Computed values

rev-vdW-DF2 predicts that ScBN$_{2}$ in Pmm2 has a D$_{calc}$ of 3.407 g/cm³, an average nearest-neighbor distance ⟨d$_{NN}$⟩ of 1.618 Å, an a-axis length of 2.769 Å, a lattice parameter b of 5.119 Å, a lattice constant c of 5.761 Å and a ⟨d⟩ from the Sc site to its 3 NNs of 2.034 Å.

MEAM (force field) predicts that Co in Fd$\bar{3}$m has a longitudinal wave speed c$_{L}$ in a polycrystal of 5.926 km s⁻¹, a v$_{t}$ (polycrystal) of 3.218 km s⁻¹ and a Debye temperature from elastic wave velocities of 473.8 K. When Co (P63/mmc) is measured, the longitudinal speed of sound is 5.73 km/s (polycrystal), the transverse speed of sound is 3.049 km/s (298 K) and the Debye temperature is 385 K (moderate-temperature value).